DFT results

## HgMgSeTe in R3m
MACE-MPA-0 (machine-learned potential) results
energy of formation: -0.64 eV per atom

## CuCr4AlTe8 in F-43m, +2.4% [110] uniaxial strain, lateral dimensions fixed
PBE results
largest spin moment on one atom: 3.005 μB
energy relative to the unstrained cell: 3.825 meV/atom
uniaxial stress, positive in tension: 1.922 GPa

## RuRhAl in I4mm
PBE results
density: 9.266 g/cm³
mean distance to the nearest neighbour: 2.569 Å
lattice constant a: 2.886 Å
mean distance from the Rh site to its 14 nearest neighbours: 2.810 Å

## YSc in P-6m2
PET-MAD-S 1.6 (machine-learned potential) results
remark: without LO-TO splitting
top optical phonon: 165 cm⁻¹

## CoAu2Ag in Pmm2, +1.5% biaxial strain in the (001) plane
MACE-MPA-0 (machine-learned potential) results
energy relative to the unstrained cell: 3.341 meV/atom
mean in-plane stress, positive in tension: 2.154 GPa

## Fe2Mo in P63/mmc, -1% uniaxial strain along [11-20]
CHGNet 0.3.0 (machine-learned potential) results
volume: 12.1 Å³ per atom

## Ba2LaNbO6 in Fm-3m
PBEsol results
volume: 16.1 Å³ per atom
measured: Ba2LaNbO6 (C2/m): volume = 16.10 Å³/atom (diffraction)

## VNbSe4 in Cmmm, +1% biaxial strain in the (001) plane
PBEsol results
longest distance from V to its first shell of neighbours: 2.508 Å
strain normal to the (001) plane: -0.742 %

## Zn3PbTe4 in P6_3mc
PBEsol results
volume: 31.8 Å³ per atom

## Ce2YScO6 in P3m1
PBEsol results
lattice constant a: 3.679 Å
lattice constant c: 11.52 Å
density: 6.271 g/cm³
mean distance to the nearest neighbour: 2.230 Å
shortest distance from O to its first shell of neighbours: 2.021 Å
longest distance from O to its first shell of neighbours: 3.029 Å

## cubic BaZrO3 in Pm-3m
r2SCAN results
remark: doubtful: two programs disagree under PBEsol
bulk modulus: 164 GPa

## Ge3Sc2Se3Te3 in C2/m
B3LYP results
remark: doubtful: the step to a band edge, which was taken from another method's bands, may not hold here
calculated band gap: 1.34 eV

## Na3PtMnO4 in Cmcm
r2SCAN results
net moment: 0.00 μB per atom

## InAl5P6 in P31m
PBE results
calculated band gap: 1.87 eV

## SrTiZn6Ge3 in P-6
PBEsol results
volume: 17.2 Å³ per atom

## Rb3TaO8 in I-42m, uniaxial [100] strain of +2.4%
LDA results
volume: 15.4 Å³ per atom
measured: unstrained Rb3TaO8 (I-42m): volume = 16.76 Å³/atom (diffraction)

## Sc4C2Ge in R3m
rev-vdW-DF2 results
density of states within about 0.2 eV of the Fermi level: 0.511 states/eV per atom

## cubic perovskite cesium germanium trichloride
CHGNet 0.3.0 (machine-learned potential) results
longitudinal speed of sound in a polycrystal: 3.634 km/s
transverse speed of sound in a polycrystal: 1.766 km/s
elastic Debye temperature: 188.7 K

## InSb3Se6, two-dimensional (2D) nanosheet
r²SCAN+D4 results
remark: doubtful
electron affinity: 4.56 eV

## rock salt zirconium mononitride in Fm-3m
LAK results
remark: doubtful: it includes the strain energy of another functional's geometry
energy of formation: -1.79 eV per atom
measured: formation enthalpy = -87 kcal/mol (298 K)

## TiTaCo6 in P4/mmm
LDA results
lattice constant a: 3.531 Å
lattice constant c: 7.031 Å
density: 11.04 g/cm³
mean distance to the nearest neighbour: 2.474 Å
shortest distance from Ti to its first shell of neighbours: 2.467 Å
longest distance from Ti to its first shell of neighbours: 2.496 Å

## NiCO3 in R-3c, spins alternating (10-10) planes
PBE results
volume: 9.2 Å³ per atom
measured: NiCO3 (R-3c): volume = 9.05 Å³/atom (diffraction)

## InScO3 in R-3c
PBE results
calculated smallest direct gap: 1.871 eV

## PbZrO2Se in P4/mmm
PBE results
volume: 19.3 Å³ per atom

## In2GaAlAs4 in Cm
revPBE results
calculated band gap: 0.24 eV

## SnSi2O6 in C2, biaxially strained by +1.5% in the (001) plane
PBEsol results
calculated band gap: 3.34 eV

## CdZnSe2 in P3m1, +1% biaxial strain in the (0001) plane
GW (G₀W₀@PBE) results
calculated band gap: 1.58 eV
measured: unstrained CdZnSe2 (alloy, F-43m): band gap = 2.1 eV (experimental value quoted from Adachi's 2009 compilation)

## ordered Si0.5Ge0.5 in R3m
Tersoff (force field) results
volume: 21.3 Å³ per atom

## PbCd2SSe2 in P-3m1
WC results
bulk modulus: 70 GPa

## SnSi3C2Ge2 in Cmm2
PET-MAD-S 1.6 (machine-learned potential) results
remark: doubtful: it relaxed to a cell whose proportions differ from the given one's by over 8%
energy of formation: 0.39 eV per atom

## MoSn2 in P6222, -0.8% biaxial strain in the (0001) plane
PBEsol results
lowest optical phonon at the zone centre (negative if imaginary): 86.32 cm⁻¹

## BaSr2Zr3O9 in P-3m1
MACE-MPA-0+D3(BJ) (machine-learned potential) results
lowest optical phonon at the zone centre (negative if imaginary): -144.2 cm⁻¹